r²SCAN gives ThHg6 in P4/mmm a shear modulus μ of 19 GPa and an elastic modulus of 52 GPa.

r²SCAN gives NaP2 in C2/m a shear modulus μ of 19 GPa and an elastic modulus of 48 GPa.

r2SCAN+U predicts that Tl6TeO6 in R-3, rhombohedral has a shear modulus μ of 11 GPa and an elastic modulus of 30 GPa.

r²SCAN predicts that Co4Fe5 in I4/mmm, tetragonal has a shear modulus μ of 110 GPa and an elastic modulus of 279 GPa.

r2SCAN+rVV10 gives GaIn3P4 in P-43m, cubic a shear modulus μ of 38 GPa and an elastic modulus of 98 GPa.

r2SCAN+rVV10 gives HgPo in Fm-3m a shear modulus μ of 17 GPa and an elastic modulus of 46 GPa.

r2SCAN+rVV10 gives Al2BeSiN4 in Pc, monoclinic a shear modulus μ of 151 GPa and an elastic modulus of 370 GPa.

r²SCAN predicts that Ti2TcCo in Fm-3m has a shear modulus μ of 99 GPa and an elastic modulus of 253 GPa.

In the lab, TaSi2 (P6222) shows a Young's modulus of 337 GPa (293 K). In the lab, TaSi2 (P6422) shows a shear modulus of 151 GPa (295 K, resonant ultrasound spectroscopy). r²SCAN gives tantalum disilicide in I4/mmm, tetragonal a shear modulus μ of 154 GPa and an elastic modulus of 365 GPa.

r²SCAN gives Ni2PuGe2 in P4/nmm, tetragonal a shear modulus μ of 54 GPa and an elastic modulus of 141 GPa.

r²SCAN predicts that Mn2LaP2 in I4/mmm, tetragonal has a shear modulus μ of 40 GPa and an elastic modulus of 102 GPa.

r2SCAN+rVV10 gives spinel CdLu2Se4 a shear modulus μ of 20 GPa and an elastic modulus of 55 GPa.

r²SCAN predicts that In2Sr6N in P-1, triclinic has a shear modulus μ of 16 GPa and an elastic modulus of 40 GPa.

r2SCAN+rVV10 predicts that Ca2PCl in R-3m, rhombohedral has a shear modulus μ of 26 GPa and an elastic modulus of 64 GPa.

r²SCAN gives Sc2CBi in P63/mmc, hexagonal a shear modulus μ of 54 GPa and an elastic modulus of 137 GPa.

r²SCAN predicts that Ga3PdSr2 in P-6m2, hexagonal has a shear modulus μ of 24 GPa and an elastic modulus of 63 GPa.